| Compound | Space group | Case | Method | Remark | V/N [Å^3/atom] | experiment |
|---|---|---|---|---|---|---|
| CaCu2 | Imma | - | PET-OMat-S (machine-learned potential) | - | 18.5 | - |
| W2Mo | Fmmm | - | PET-OMat-S (machine-learned potential) | - | 16.0 | - |
| NaLa2TaO6 | P21/c | -1.6% biaxial strain in the (010) plane | HSE12s+SOC | - | 13.5 | - |
| KAlMo2O8 | P-3m1 | - | mBEEF | - | 16.0 | - |
| γ-Si3N4 | Fd-3m | +1.6% uniaxial strain along [001] | PBEsol | - | 8.4 | unstrained Si3N4 (P63/m): volume 10.39 Å³/atom (200 K, diffraction) |
| SeF4 | P21 | at 0.5 GPa | HSE06+D3(BJ) | doubtful: it relaxed to a cell whose proportions differ from the given one's by over 8% | 15.8 | - |
| TaNbCo6Al4 | I4/mmm | - | PBEsol | - | 12.0 | - |
| Si10GeC | Cm | - | PBEsol | - | 18.3 | - |
| AlW4 | I4/m | - | PET-MAD-S 1.6 (machine-learned potential) | - | 15.7 | - |
| LuCuS2 | P3m1 | - | HSE06 | - | 19.9 | LuCuS2 (Pnma): volume 20.06 Å³/atom (diffraction) |
| LaMnCo2 | R-3m | - | r²SCAN | - | 19.7 | - |
| Zn4SnS5 | I4/mmm | - | PET-OMAD-S (machine-learned potential) | - | 17.4 | - |
| Ga7NP6 | R3m | - | GFN1-xTB (tight binding) | - | 21.2 | - |
| Ti2Pt2SnSi | R3m | - | PBEsol | - | 18.0 | - |
| Ca3NP | P63/mmc | - | r2SCAN50 | - | 21.2 | Ca3NP (Pm-3m): volume 21.16 Å³/atom (diffraction) |
| Zr2AgZn | Pmm2 | - | PBEsol | - | 18.5 | - |
| ZrSn3TeSe7 | Pm | - | rVV10 | - | 28.0 | - |
| Ti2GaN | R3m | - | PBEsol | - | 12.7 | - |
| Hf2TiSnC4 | P3m1 | - | HSE06 | - | 15.0 | - |
| K5AuO2Te | P4/mmm | - | HSE03+SOC | - | 30.1 | - |
| CaYAgS3 | C2/m | - | SG4 | - | 21.1 | - |
| Mg2PdNi | P4/mmm | - | PBEsol | - | 14.6 | - |
| Cu2As | P4/nmm | - | optB86b-vdW | - | 14.2 | volume 14.21 Å³/atom (diffraction) |
| Ga2AlP2As | I-4m2 | - | GFN1-xTB (tight binding) | - | 22.4 | - |
| HfSi3C4 | P-4m2 | - | PBEsol | - | 11.6 | - |
| TiPtAu | P4/nmm | - | PBEsol | - | 15.8 | - |
| La2CuAuZn4Ge2 | Amm2 | - | r²SCAN | - | 19.5 | - |
| CsNaSeF6 | P312 | - | PBEsol | - | 20.2 | - |
| MgCuZn | Imma | - | r²SCAN | - | 14.8 | - |
| Ti2Cr3Mo | R-3m | - | r²SCAN | - | 14.1 | - |
| CsKMg2As2 | P4mm | - | HSE06 | - | 29.8 | - |
| Mg2SnO4 | Imma | - | HSE06 | - | 11.4 | - |